Computed values

Calculations on Pd2NiPtSi2 [#115] (1/1 superlattice) with DFT-r2SCAN yield a near-Fermi-level density of states (DOS, window half-width ≈ 0.4 eV) of 0.190 states/eV per atom.

With DFT-PBEsol, we obtain for Zr2Mn2GaGeC2 [#187] (1/1 superlattice) an average volume per atom of 13.4 Å³/atom.

With DFT-HSE06, we obtain for AgCu2 [Cmcm] a calculated bandgap energy of 0.00 eV.

With MS1, we obtain for Y3PSb2 [#139] (remark: doubtful: it includes the strain energy of another functional's geometry) a ΔHf of -1.35 eV/atom.

Calculations on PdNiIn2Bi [P3m1] with DFT-r2SCAN yield a ΔHf of -0.17 eV/atom.

Calculations on ZrGeO4 [#141] with WC yield a calculated bandgap energy of 4.44 eV.

With optB88-vdW, we obtain for TiCo [#221] a net magnetization of 0.22 μB per atom.

With PBEsol+SOC, we obtain for PuGa2 [#191] a calculated bandgap energy of 0.00 eV.

With DFT-PBEsol, we obtain for Sr2La2LiCuS2Te4 [#38] (1/1 superlattice) a calculated bandgap energy of 0.69 eV.

Calculations on La2Ir3NiAs2P2 [#115] (1/1 superlattice) with DFT-PBEsol yield a near-Fermi-level density of states (DOS, window half-width ≈ 0.4 eV) of 0.598 states/eV per atom.

Calculations on ZrNb2N [#129] with PBEsol+DMFT yield a long-time d-shell moment in the paramagnet (maximum over sites) of 0.151 μ_B, a largest equal-time local magnetic moment of any d shell of 1.736 μ_B and a ratio of the quasiparticle effective mass to the band mass of 1.100.

Calculations on Rh3Ir [#139] with DFT-PBEsol yield a ΔHf of -0.02 eV/atom.

Calculations on Pd3Cu2Sb [#65] with DFT-r2SCAN yield a ΔHf of -0.24 eV/atom.

Calculations on Fe3Al [#223] with DFT-r2SCAN yield a ΔHf of -0.11 eV/atom. Experiment gives Fe3Al (Fm-3m) a formation enthalpy of -0.202 eV/atom (assessed experimental data).

With RPA@r²SCAN, we obtain for HfTiCr4 [#216] (1/1 superlattice) a ΔHf of -0.11 eV/atom.

Calculations on a 2D form of CaTlSCl with rev-vdW-DF2 (remark: doubtful) yield an ionization energy of 7.16 eV.

With EV93, we obtain for Mn2Al4GaGe [#164] (2/2 superlattice) a near-Fermi-level density of states (DOS, window half-width ≈ 0.4 eV) of 0.592 states/eV per atom, a spin polarization P close to the Fermi level of -36.52 % and a highest spin moment of any atom of 1.621 μ_B.

Calculations on Rh2SnSiS2 [#2] (4/4 superlattice) with DFT-HSE06 yield a calculated bandgap energy of 0.26 eV.

With WC, we obtain for Co2GaGe [#225] a near-Fermi-level density of states (DOS, window half-width ≈ 0.4 eV) of 0.526 states/eV per atom, a spin polarization P close to the Fermi level of 12.76 % and a highest spin moment of any atom of 0.620 μ_B.

Calculations on MgZnO2 [#156] (1/1 superlattice) with PET-OMat-S+D3(BJ) (machine-learned potential) yield a Voigt–Reuss–Hill shear modulus of 44.16 GPa, an E_Hill of 118.6 GPa, a Poisson's ratio (Voigt–Reuss–Hill average) of 0.343, a speed of sound (longitudinal, polycrystalline) of 6.622 km s⁻¹, an aggregate shear-wave velocity VS of 3.240 km s⁻¹ and a Debye temperature ΘD from the average sound velocity of 473.2 K.

With PBEsol+DMFT, we obtain for Co2InS2 [#139] a long-time d-shell moment in the paramagnet (maximum over sites) of 0.417 μ_B, a largest equal-time local magnetic moment of any d shell of 1.498 μ_B and a ratio of the quasiparticle effective mass to the band mass of 1.565.

Calculations on Mn2FeIr2CoAlGa [#25] (1/1 superlattice) with DFT-HSE06 yield a net magnetization of 1.52 μB per atom.

Calculations on ZrMnGaC [#187] with DFT-r2SCAN (remark: doubtful) yield a ΔHf of -0.39 eV/atom.

Calculations on AgLaPdPtAl2 [#13] (2/2 superlattice) with r²SCAN+SOC yield an average volume per atom of 19.4 Å³/atom.

Calculations on Pd4AgAuSn2 [P4/mmm] (1 + 1 superlattice) with DFT-PBEsol yield a ΔHf of -0.41 eV/atom.

With DFT-PBEsol, we obtain for MnCuCo4Sn2 [#123] (2/2 superlattice) a crystal density of 9.636 g/cm3, an average nearest-neighbour interatomic distance of 2.555 Å, an a-axis lattice constant of 3.917 Å, a mean nearest-neighbour (NN) distance of manganese for a coordination number of 14 of 2.729 Å and a mean nearest-neighbour (NN) distance of copper for a coordination number of 14 of 2.738 Å.

With TM, we obtain for NbPt [Pmma] an average volume per atom of 16.0 Å³/atom.

With PBEsol+SOC, we obtain for L10 CoNi [P4/mmm] (1 + 1 superlattice) a near-Fermi-level density of states (DOS, window half-width ≈ 0.4 eV) of 1.187 states/eV per atom, a highest spin moment of any atom of 1.648 μ_B and a largest single-atom μ_orb (magnitude) of 0.081 μ_B. In experiments on CoNi (Fm-3m), the ordered moment is 1.8 μB (for Co, neutron diffraction).

Calculations on MgAlGaSe4 [#3] (2/2 superlattice) with PET-OMAD-S (machine-learned potential) yield an average volume per atom of 24.8 Å³/atom.

Calculations on a 2D form of TaS2 with LDA (VWN) yield a near-Fermi-level density of states (DOS, window half-width ≈ 0.2 eV) of 0.793 states/eV per atom.

With DFT-r2SCAN, we obtain for Mg4RhNiAuAg [R3m] (1 + 1 superlattice) a near-Fermi-level density of states (DOS, window half-width ≈ 0.4 eV) of 0.426 states/eV per atom.

With DFT-PBEsol, we obtain for TaNiPt [#12] (2/2 superlattice) a ΔHf of -0.51 eV/atom.